Simulation summary

Within r2SCAN meta-GGA, rhombohedral NaYS$_{2}$ [R$\bar{3}$m, no. 166] is found to have an average volume per atom of 22.7 Å³/atom. Measurements on it find a volume of 22.49 Å³/atom (302 K, diffraction). tetragonal WGeSi [I4mm, no. 107] was studied in SevenNet-l3i5 (machine-learned potential), where its average volume per atom equals 14.5 Å³/atom. tetragonal Cu$_{3}$HfSb$_{2}$ [P4mm, no. 99] was studied in MACE-MPA-0 (machine-learned potential), where its average volume per atom equals 18.4 Å³/atom. monoclinic Nb$_{2}$Mo$_{2}$SeS$_{5}$ [Pm, no. 6] was studied in r2SCAN meta-GGA, where its average volume per atom equals 17.7 Å³/atom. Within MACE-MPA-0+D3(BJ) (machine-learned potential), orthorhombic VAsO$_{5}$ [Pmn2$_{1}$, no. 31] is found to have an average volume per atom of 13.1 Å³/atom. When VAsO5 (P21/c) is measured, the volume is 11.92 Å³/atom (298 K, diffraction). AlB2-type TiB$_{2}$ [P6/mmm, no. 191] was studied in SevenNet-0 (machine-learned potential), where its average volume per atom equals 8.6 Å³/atom. Experiment gives it a volume of 8.59 Å³/atom (diffraction). tetragonal HfTiO$_{4}$ [I$\bar{4}$m2, no. 119] was studied in SevenNet-0 (machine-learned potential), where its average volume per atom equals 13.0 Å³/atom. Within DFT (PBEsol), tetragonal LaAsO$_{4}$ [I4$_{1}$/amd, no. 141] is found to have an average volume per atom of 15.1 Å³/atom. epsilon-GaTe was studied in PBEsol+D3, where its average volume per atom equals 29.7 Å³/atom. In the lab, GaTe (C2/m) shows a volume of 29.94 Å³/atom (diffraction). Within DFT-LDA, monoclinic PdCo$_{2}$IrSi$_{8}$ [P2/m, no. 10] is found to have an average volume per atom of 13.7 Å³/atom. Within AM05, cubic K [Im$\bar{3}$m, no. 229] is found to have an average volume per atom of 74.2 Å³/atom. Measurements on it find a volume of 75.62 Å³/atom (diffraction). Within r2SCAN meta-GGA, monoclinic Sn$_{3}$PbGe$_{4}$Si$_{4}$ [Cm, no. 8] is found to have an average volume per atom of 25.9 Å³/atom. orthorhombic In$_{2}$Te$_{5}$ [Cmc2$_{1}$, no. 36] was studied in r²SCAN+D3(BJ), where its average volume per atom equals 35.1 Å³/atom. Experimentally, In2Te5 (C2/c) has a volume of 35.19 Å³/atom (diffraction). Within SevenNet-l3i5 (machine-learned potential), FeB4 [Pnnm] is found to have an average volume per atom of 7.1 Å³/atom. Experimentally, FeB4 (Pnnm) has a volume of 7.28 Å³/atom (diffraction). monoclinic AgAlO$_{2}$ [C2/m, no. 12] was studied in r²SCAN+D4, where its average volume per atom equals 10.3 Å³/atom. In experiments on AgAlO2 (P63/mmc), the volume is 11.09 Å³/atom (diffraction). Within rev-vdW-DF2, AlB2-type HfB$_{2}$ [P6/mmm, no. 191] is found to have an average volume per atom of 9.9 Å³/atom. In the lab, it shows a volume of 9.90 Å³/atom (diffraction). orthorhombic CoNiAlAs [Pmc2$_{1}$, no. 26] was studied in DFT-LDA, where its average volume per atom equals 12.5 Å³/atom. Within PET-MAD-S 1.6 (machine-learned potential), monoclinic Ta$_{3}$NbAs$_{4}$P$_{4}$ [Cm, no. 8] is found to have an average volume per atom of 17.0 Å³/atom. rhombohedral Bi was studied in SevenNet-0 (machine-learned potential), where its average volume per atom equals 35.9 Å³/atom. As measured, it has a volume of 34.99 Å³/atom (4 K, diffraction). Within PET-OMat-S (machine-learned potential), monoclinic Ag$_{3}$Zn [C2/m, no. 12] is found to have an average volume per atom of 17.1 Å³/atom. Within PBE+D3(BJ), monoclinic SnGeBi$_{3}$SbTe$_{8}$ [Cm, no. 8] is found to have an average volume per atom of 32.1 Å³/atom. orthorhombic Na$_{2}$SrCdSb$_{2}$ [Pmc2$_{1}$, no. 26] was studied in SevenNet-l3i5 (machine-learned potential), where its average volume per atom equals 30.1 Å³/atom. Within DFT (PBEsol), B33 HfNi is found to have an average volume per atom of 15.6 Å³/atom. NaLiIn2Te4 [I422] was studied in PET-MAD-S 1.6 (machine-learned potential), where its average volume per atom equals 30.6 Å³/atom.